According to DFT-PBEsol, Au substituting for Pt in MnPt2Sn4 in R-3m (1 in 8) has a density of states within about 0.4 eV of the Fermi level of 0.440 states/eV per atom, a spin polarisation near the Fermi level of -17.56 %, a net spin moment of the cell of 13.28 μB and a largest spin moment on one atom of 3.390 μB.
At the DFT-r2SCAN level, MgCN2 in R-3m shows a lattice constant a of 3.264 Å, a lattice constant c of 14.12 Å, a density of 2.459 g/cm³, a mean distance to the nearest neighbour of 1.467 Å and a shortest distance between two atoms of 1.223 Å. When it is measured, a = 3.273, c = 14.128 Å (powder X-ray diffraction).
According to DFT-r2SCAN, the (010) surface of MnOF2 in P21/c (4.9 Å film) has a theoretical band gap of 0.6 eV.
According to DFT-PBEsol, the barium magnesium bismuth hydride BaMgBiH in P4/nmm has a theoretical band gap of 0.5 eV.
At the DFT-r2SCAN level, Zr5Pb3P in P63/mcm shows a lattice constant a of 8.684 Å and a lattice constant c of 6.049 Å.
According to DFT-HSE06, a Cu_{Zn} center in a sheet of tin zinc sulfide SnZnS2 (substituted fraction x = 1/8) has a substitution energy of 1.6 eV.
According to DFT-PBEsol, a (110) slab of francium thallium rhodium fluoride Fr2TlRhF6 in Fm-3m (film 13.1 angstroms in thickness) has a surface energy of 0.3 J/m2.
According to DFT-HSE06, Al substituting for Si in La2RhSi3 in P6/mmm (1 in 12) has a substitution energy of 0.8 eV.
At the r2SCAN+D3(BJ) level, ordered Hf0.5Ti0.5NbO4 in Cmm2 shows a net magnetic moment of 0.2 μB/atom.
At the rev-vdW-DF2 level, a Cd_{Mg} center in intermetallic MgRhPdZn in F-43m (substituted fraction x = 1/8) (remark: doubtful: it includes the strain energy of another functional's geometry) shows a substitution energy of 0.5 eV.
According to optB88-vdW, the lanthanum titanium selenide LaTi14Se12 in Cm has a density of states within about 0.4 eV of the Fermi level of 0.835 states/eV per atom.
At the SCAN+rVV10 level, Mg6GeO8 in Fm-3m shows a formation energy of -2.9 eV/atom.